First-principles data

Task: estimate the vdW-DF result for KAlSi in P6_3/mmc, No. 194.
Answer: formation enthalpy -0.21 eV atom⁻¹

Task: estimate the HSE06 result for Al3B2As5 in Imm2, No. 44.
Answer: calculated direct gap Eg,dir 1.300 eV

Q: What does optPBE-vdW give for MgPtCuGa in F-43m, No. 216?
A: The mean atomic volume is 15.1 Å^3/atom.

Task: estimate the vdW-DF2 result for ordered BaSn0.5Ge0.5O3 in P2_1, No. 4.
Answer: formation enthalpy -2.41 eV atom⁻¹

Task: estimate the r2SCAN result for LaYGaIn in F-43m, No. 216.
Answer: volumetric mass density 6.379 g cm⁻³, average nearest-neighbor distance 3.267 Å, cell parameter a 7.544 Å and average distance from the In site to its 8 nearest neighbors 3.267 Å

Task: estimate the r²SCAN+SOC result for CsIn2 in Imma, No. 74 (remark: doubtful: it includes the strain energy of another functional's geometry).
Answer: formation enthalpy -0.21 eV atom⁻¹

Q: What does HSE06 give for In5GaAs4Sb2 in C222, No. 21 (remark: doubtful: the gap is so narrow that the bands may be inverted)?
A: The effective mass of electrons is 0.02 m_0.

Task: estimate the PBEsol result for rhombohedral Al4C3 ((11-20) biaxial strain, ε = +1.5%).
Answer: elastic strain energy 5.448 meV atom⁻¹ and half-trace of the in-plane stress tensor (compression negative) 5.146 GPa

Q: What does PBEsol give for Rb2BiIO6 in Fm-3m, No. 225?
A: The wavenumber of the lowest-lying optical phonon at the Brillouin zone centre (negative if imaginary) is 100.8 cm^-1 and the birefringence Δn (ne − no) is 0.000.

Q: What does EAM (force field) give for fcc Au?
A: The mean atomic volume is 17.0 Å^3/atom.
Measurements on it find a volume of 16.88 Å³/atom (293 K, diffraction).

Task: estimate the r2SCAN result for SrW2Si2C in P4/mmm, No. 123.
Answer: volumetric mass density 8.768 g cm⁻³, average nearest-neighbor distance 2.357 Å, cell parameter a 4.207 Å, lattice parameter c 5.602 Å and average distance from the W site to its 2 nearest neighbors 2.103 Å

Task: estimate the PBEsol result for Ge3N2O3 in Cmcm.
Answer: B0 185 GPa